First-principles data

[HSE06] LiTaO3 [R-3c]: ε_inf = 4.54, optical index n = 2.13, birefringence Δn = 0.071, electronic zero-frequency reflectivity R(0) = 0.130, electronic polarizability = 6.85 Å³ per formula unit [observed: LiTaO3 (R3c): electronic permittivity 4.527 (single crystal, along c, 300 K, polarized infrared reflectivity), refractive index 2.18 (at 633 nm, zero field), size of the birefringence 0.002 (at 632.8 nm)]
[r2SCAN and r2SCAN+rVV10] orthorhombic MgCaSrSbAs [Cmc2_1, No. 36]: ε_inf = 8.32, phonon contribution to the static permittivity = 7.41, optical index n = 2.88, birefringence Δn = 0.057, electronic zero-frequency reflectivity R(0) = 0.235, electronic polarizability = 24.1 Å³ per formula unit
[r2SCAN] tetragonal AlGa3P4 [I-42m, No. 121]: ε_inf = 8.82, phonon contribution to the static permittivity = 2.08, optical index n = 2.97, birefringence Δn = 0.000, electronic zero-frequency reflectivity R(0) = 0.246, electronic polarizability = 28.1 Å³ per formula unit
[HSE06] rhombohedral AuRbF6 [R-3, No. 148]: ε_inf = 2.40, optical index n = 1.55, birefringence Δn = 0.032, electronic zero-frequency reflectivity R(0) = 0.046, electronic polarizability = 9.62 Å³ per formula unit
[r2SCAN and HSE06] monoclinic AgSrF4 [C2/m, No. 12]: ε_inf = 2.51, phonon contribution to the static permittivity = 3.79, optical index n = 1.58, birefringence Δn = 0.214, electronic zero-frequency reflectivity R(0) = 0.051, electronic polarizability = 7.41 Å³ per formula unit
[r2SCAN+U and HSE06] monoclinic NbTiO4 [C2/m, No. 12]: ε_inf = 5.19, phonon contribution to the static permittivity = 14.7, optical index n = 2.28, birefringence Δn = 0.230, electronic zero-frequency reflectivity R(0) = 0.152, electronic polarizability = 11.0 Å³ per formula unit
[r2SCAN] rhombohedral RbBe2(BO3)F2 (rubidium beryllium borate fluoride) [R-3c, No. 167]: ε_inf = 2.16, phonon contribution to the static permittivity = 2.68, optical index n = 1.47, birefringence Δn = 0.071, electronic zero-frequency reflectivity R(0) = 0.036, electronic polarizability = 7.50 Å³ per formula unit [observed: RbBe2(BO3)F2 (R32): size of the birefringence 0.078 (at 400 nm)]
[HSE06] orthorhombic Bi2SrBa2 [Cmc2_1, No. 36]: ε_inf = 8.42, optical index n = 2.90, birefringence Δn = 0.026, electronic zero-frequency reflectivity R(0) = 0.238, electronic polarizability = 38.4 Å³ per formula unit
[r2SCAN+U and HSE06] monoclinic PtNiY2O6 [P2_1/c, No. 14]: ε_inf = 5.07, phonon contribution to the static permittivity = 9.73, optical index n = 2.25, birefringence Δn = 0.069, electronic zero-frequency reflectivity R(0) = 0.148, electronic polarizability = 15.7 Å³ per formula unit
[r2SCAN and r2SCAN+rVV10] orthorhombic SnS (stannous sulfide) [Cmcm, No. 63] (remark: has imaginary modes): ε_inf = 7.40, optical index n = 2.72, birefringence Δn = 0.947, electronic zero-frequency reflectivity R(0) = 0.214, electronic polarizability = 9.75 Å³ per formula unit, wavenumber of the highest-lying longitudinal polar phonon = 314 cm^-1 [observed: SnS (Pnma): electronic permittivity 14 (single crystal, along c, 300 K, oscillator fit to polarised far-infrared reflectivity); SnS (orthorhombic): refractive index 3.6 (single crystal, infrared, extrapolated to zero wavelength, excluding lattice and free-carrier parts, infrared reflection)]
[HSE06] SrZn2WN4 [I-42m]: ε_inf = 6.01, optical index n = 2.45, birefringence Δn = 0.039, electronic zero-frequency reflectivity R(0) = 0.177, electronic polarizability = 16.2 Å³ per formula unit
[HSE06] hexagonal TiMn3O8 [P6_3mc, No. 186]: ε_inf = 6.27, optical index n = 2.50, birefringence Δn = 0.305, electronic zero-frequency reflectivity R(0) = 0.184, electronic polarizability = 19.0 Å³ per formula unit
[r2SCAN] orthorhombic ZnCa3O4 [Pmn2_1, No. 31]: ε_inf = 3.37, phonon contribution to the static permittivity = 6.47, optical index n = 1.83, birefringence Δn = 0.021, electronic zero-frequency reflectivity R(0) = 0.087, electronic polarizability = 12.7 Å³ per formula unit
[r2SCAN and r2SCAN+rVV10] K2PtCl6-type rubidium hexachlorotellurate(IV): ε_inf = 3.32, phonon contribution to the static permittivity = 4.17, optical index n = 1.82, birefringence Δn = 0.000, electronic zero-frequency reflectivity R(0) = 0.085, electronic polarizability = 27.2 Å³ per formula unit [observed: refractive index 1.867 (K2PtCl6 type, at 589 nm)]
[r2SCAN and r2SCAN+rVV10] orthorhombic Ba4P2O [Cmce, No. 64] (remark: has imaginary modes): ε_inf = 7.06, optical index n = 2.66, birefringence Δn = 0.180, electronic zero-frequency reflectivity R(0) = 0.205, electronic polarizability = 35.1 Å³ per formula unit, wavenumber of the highest-lying longitudinal polar phonon = 397 cm^-1
[r2SCAN+U and HSE06] melilite-type CoSr2Ge2O7: ε_inf = 2.98, phonon contribution to the static permittivity = 6.11, optical index n = 1.73, birefringence Δn = 0.013, electronic zero-frequency reflectivity R(0) = 0.071, electronic polarizability = 16.9 Å³ per formula unit
[HSE06] monoclinic Mg2CuO3 [C2/m, No. 12]: ε_inf = 3.86, optical index n = 1.97, birefringence Δn = 0.267, electronic zero-frequency reflectivity R(0) = 0.106, electronic polarizability = 6.61 Å³ per formula unit
[HSE06] BaGa2Te2Se2 [Cccm]: ε_inf = 6.23, optical index n = 2.50, birefringence Δn = 0.448, electronic zero-frequency reflectivity R(0) = 0.183, electronic polarizability = 34.1 Å³ per formula unit
[r2SCAN+U and HSE06] orthorhombic Fe4O5 [Cmcm, No. 63]: ε_inf = 7.03, phonon contribution to the static permittivity = 16.1, optical index n = 2.65, birefringence Δn = 0.232, electronic zero-frequency reflectivity R(0) = 0.204, electronic polarizability = 14.4 Å³ per formula unit
[r2SCAN and r2SCAN+rVV10] tetragonal Bi2Sr5O2 [P4/mmm, No. 123]: ε_inf = 7.44, phonon contribution to the static permittivity = 10.8, optical index n = 2.73, birefringence Δn = 0.222, electronic zero-frequency reflectivity R(0) = 0.215, electronic polarizability = 41.8 Å³ per formula unit
[r2SCAN and HSE06] orthorhombic NpNa3O4 [Fmmm, No. 69]: ε_inf = 3.28, optical index n = 1.81, birefringence Δn = 0.116, electronic zero-frequency reflectivity R(0) = 0.083, electronic polarizability = 10.9 Å³ per formula unit, wavenumber of the highest-lying longitudinal polar phonon = 733 cm^-1
[HSE06] orthorhombic Gd3SbO7 [Cmcm, No. 63]: ε_inf = 3.89, optical index n = 1.97, birefringence Δn = 0.007, electronic zero-frequency reflectivity R(0) = 0.107, electronic polarizability = 17.7 Å³ per formula unit
[r2SCAN] triclinic LaBN2 [P-1, No. 2]: ε_inf = 6.25, phonon contribution to the static permittivity = 14.5, optical index n = 2.50, birefringence Δn = 0.194, electronic zero-frequency reflectivity R(0) = 0.184, electronic polarizability = 7.76 Å³ per formula unit
[HSE06] monoclinic Cs3NpO4(OH)2·3H2O [C2/c, No. 15]: ε_inf = 2.63, optical index n = 1.62, birefringence Δn = 0.074, electronic zero-frequency reflectivity R(0) = 0.056, electronic polarizability = 24.4 Å³ per formula unit
[r2SCAN] tetragonal MgAg2GeS4 [I-4, No. 82]: ε_inf = 5.72, phonon contribution to the static permittivity = 2.45, optical index n = 2.39, birefringence Δn = 0.057, electronic zero-frequency reflectivity R(0) = 0.168, electronic polarizability = 26.1 Å³ per formula unit
[r2SCAN+U and HSE06] rhombohedral BaCo2V2O8 (barium cobalt vanadate) [R-3, No. 148]: ε_inf = 4.08, phonon contribution to the static permittivity = 7.00, optical index n = 2.02, birefringence Δn = 0.068, electronic zero-frequency reflectivity R(0) = 0.114, electronic polarizability = 20.2 Å³ per formula unit
[r2SCAN+rVV10 and HSE06] monoclinic GdBa2Cl7 [P2_1/c, No. 14]: ε_inf = 3.13, phonon contribution to the static permittivity = 5.75, optical index n = 1.77, birefringence Δn = 0.022, electronic zero-frequency reflectivity R(0) = 0.077, electronic polarizability = 27.5 Å³ per formula unit
[r2SCAN] monoclinic In2Ag2SiS6 [Cc, No. 9]: ε_inf = 5.85, phonon contribution to the static permittivity = 4.05, optical index n = 2.42, birefringence Δn = 0.074, electronic zero-frequency reflectivity R(0) = 0.172, electronic polarizability = 37.5 Å³ per formula unit
[HSE06] orthorhombic SrZnC2N4 [Cmcm, No. 63]: ε_inf = 3.27, optical index n = 1.81, birefringence Δn = 0.515, electronic zero-frequency reflectivity R(0) = 0.083, electronic polarizability = 11.8 Å³ per formula unit
[r2SCAN] tetragonal AlInN2 [I-42d, No. 122]: ε_inf = 5.60, phonon contribution to the static permittivity = 4.58, optical index n = 2.37, birefringence Δn = 0.032, electronic zero-frequency reflectivity R(0) = 0.165, electronic polarizability = 7.35 Å³ per formula unit
[r2SCAN and r2SCAN+rVV10] beta-diarsenic tritelluride [R-3m, No. 166]: ε_inf = 49.8, optical index n = 7.06, birefringence Δn = 2.119, electronic zero-frequency reflectivity R(0) = 0.565, electronic polarizability = 31.9 Å³ per formula unit, wavenumber of the highest-lying longitudinal polar phonon = 188 cm^-1 [observed: As2Te3 (phase not stated): refractive index 3.8 (film, wavelength 1-8 um)]
[r2SCAN and HSE06] rhombohedral Cr3Al2CoS8 [R3m, No. 160]: ε_inf = 8.48, phonon contribution to the static permittivity = 3.21, optical index n = 2.91, birefringence Δn = 0.000, electronic zero-frequency reflectivity R(0) = 0.239, electronic polarizability = 41.9 Å³ per formula unit